* hexagonal Ni1 Pd5 (P-62m): MACE-MPA-0 (machine-learned potential) formation energy per atom 0.04 eV atom⁻¹
* Ti4CoCu8Al3 (P4/mmm): DFT (LDA) electronic density of states near the Fermi level (within about 0.4 eV) 0.883 states/eV per atom, near-EF spin polarization -12.03 %, maximum local spin moment 1.179 μB
* monoclinic As2 O8 Pb3 (C2/m), on the lattice of Pb3P2O8: hybrid DFT (HSE06) calculated electronic band gap 4.46 eV
* monoclinic C6 Ca3 Mg1 (Pm): DFT (r2SCAN) cell parameter a 5.731 angstrom, unit-cell parameter b 4.097 angstrom, lattice constant c 6.720 angstrom, mass per unit volume 2.283 g/cc, ⟨dNN⟩ 1.751 angstrom, cell angle beta (conventional cell) 93.30 °
* GeH4 (I-43m): HSE06+D3 (remark: doubtful: two programs disagree under rev-vdW-DF2) average volume per atom 15.7 Å³ per atom
* scheelite-type BaWO4 (I41/a): mBEEF formation energy per atom -2.93 eV atom⁻¹ [experimental value: formation enthalpy = -402 kcal/mol (298 K)]
* tetragonal Hf1 Nb9 (P4/mmm): DFT (r2SCAN) mass per unit volume 9.163 g/cc, ⟨dNN⟩ 2.855 angstrom, cell parameter a 3.319 angstrom, lattice constant c 16.69 angstrom, Hf-site bond length averaged over the 8 nearest neighbours 2.993 angstrom
* orthorhombic Si3 Ti2 W1 (Amm2): r2SCAN+rVV10 (remark: doubtful: it includes the strain energy of another functional's geometry) formation energy per atom -0.36 eV atom⁻¹
* rutile VO2 (P4_2/mnm), -1.2% uniaxial strain along [110]: DFT (r2SCAN) average volume per atom 9.7 Å³ per atom [experimental value: unstrained VO2 (P42/mnm): volume = 9.77 Å³/atom (diffraction)]
* tetragonal Al5 Ni4 Ti1 (P4/mmm): PET-OMat-S (machine-learned potential) formation energy per atom -0.61 eV atom⁻¹
* trigonal Al1 O8 Tl1 W2 (P-3m1): hybrid DFT (HSE06) absorption edge at α = 10 μm⁻¹ 6.408 eV, 589 nm reflectivity 8.398 %, n(589 nm) 1.816, k at 589 nm 0.000, n(193 nm) 2.820
* PbGe2SSe2 (Imm2), at 6 GPa: AK13 median energy of optical excitations 2.527 eV
* cubic Ba4 Na1 O12 Ta3 (Im-3m), +3% shear strain between [110] and [001]: r2SCAN+rVV10 strain energy Es 3.415 meV per atom, shearing stress (τ) 2.597 GPa
* tetragonal Al5 Nb1 Ti2 (I4/mmm), +6.75% shear strain between [100] and [001]: BEEF-vdW calculated electronic band gap 0.00 eV
* rhombohedral Ag1 N4 Sr8 (R-3m): PET-OMAD-S (machine-learned potential) isotropic shear modulus μ (Hill approximation) 12.33 GPa, Young's modulus (Voigt–Reuss–Hill average) 31.60 GPa, C11 65.51 GPa, C12 22.01 GPa, C13 9.55 GPa, C33 27.69 GPa
* tetragonal B1 Co1 Fe2 Mg1 (P4/mmm): SCAN electronic density of states near the Fermi level (within about 0.2 eV) 0.923 states/eV per atom, near-EF spin polarization -61.15 %, maximum local spin moment 2.518 μB
* monoclinic S10 Sn1 Zr4 (C2/m): PET-OMAD-S+D3(BJ) (machine-learned potential) lowest Γ-point phonon frequency excluding acoustic modes (imaginary reported as negative) 46.87 cm^-1
* tetragonal Co3 Cu3 Fe2 (P-4m2): EAM (force field) lowest Γ-point phonon frequency excluding acoustic modes (imaginary reported as negative) 133.8 cm^-1
* monoclinic Cd6 S3 Se4 Sn1 (Cm), +2% biaxial strain in the (001) plane: r2SCAN-L electronic density of states near the Fermi level (within about 0.4 eV) 0.057 states/eV per atom
* trigonal C3 Ge2 S3 Si1 Zn3 (P31m), P31m order with 33% unlike pairs: DFT (LDA) calculated electronic band gap 1.32 eV
* cubic Ir1 Pd3 (Pm-3m): PET-OMat-S (machine-learned potential) isotropic shear modulus μ (Hill approximation) 72.45 GPa, Young's modulus (Voigt–Reuss–Hill average) 193.0 GPa, C11 261.8 GPa, C12 156.0 GPa, C44 89.41 GPa, Poisson's ratio νH in the Hill approximation 0.332
* tetragonal Ge4 Ir5 Ru1 Ta2 (I4/mmm), +2.4% biaxial strain in the (001) plane: DFT (r2SCAN) (remark: doubtful) strain energy Es 21.67 meV per atom
* tetragonal ordered In0.75Al0.25P0.5Sb0.5 (P-4m2): MACE-MPA-0 (machine-learned potential) formation energy per atom -0.21 eV atom⁻¹
* orthorhombic Al1 Lu2 Si2 (Immm): DFT (PBEsol) electronic density of states near the Fermi level (within about 0.2 eV) 0.446 states/eV per atom